| Formula | Space group | System | Functional | Mean atomic volume [A^3/atom] | measured |
|---|---|---|---|---|---|
| L12 TaIr3 | Pm-3m | - | TM | 14.7 | volume 14.67 Å³/atom (diffraction) |
| Cs₂TeI₃Cl₃ | #42 | - | DFT-PBEsol | 38.5 | - |
| LiHgBr₃ | #12 | - | PET-OMat-S+D3(BJ) (machine-learned potential) | 28.8 | - |
| Sc₃AlN₄ | #221 | at 20 GPa | MACE-MPA-0 (machine-learned potential) | 10.1 | - |